Calculated properties

Calculations on AuK4P2Rb (R-3m) with DFT (PBEsol) yield a volume of 29.9 Å³ per atom.
Experimentally, NOTa (C2/m) has a volume of 13.51 Å³/atom (diffraction). With DFT (r2SCAN), we obtain for gamma-NOTa a volume of 13.4 Å³ per atom.
With DFT (PBEsol), we obtain for LaPt (Cmcm) a volume of 24.3 Å³ per atom.
With DFT (PBEsol), we obtain for FKO2Se (P21/m) (+1.6% uniaxial strain along [100]) a volume of 18.4 Å³ per atom.
With rev-vdW-DF2, we obtain for AlHf2Ti (P4/mmm) a volume of 18.7 Å³ per atom.
With DFT (r2SCAN), we obtain for Y3ScS8 (P1) a volume of 22.2 Å³ per atom.
Calculations on CsCl-type CoSi (Pm-3m) (-0.5% uniaxial strain along [001]) with DFT (PBEsol) yield a volume of 10.4 Å³ per atom.
Calculations on Mo2TaW3 (Cmm2) with DFT (LDA) yield a volume of 15.6 Å³ per atom.
With HISS, we obtain for ZnGa2SiAs4 (I-42m) (+2% biaxial strain in the (100) plane) a volume of 22.4 Å³ per atom.
With hybrid DFT (HSE06), we obtain for Al4GaInN3P3 (Cm) (-3% uniaxial strain along [100]) a volume of 15.5 Å³ per atom.
With HISS, we obtain for B20 CoGe (P213) a volume of 11.6 Å³ per atom.
Calculations on Al5As4Sb (I-4) (-1.6% uniaxial strain along [001]) with GFN1-xTB (tight binding) yield a volume of 22.3 Å³ per atom.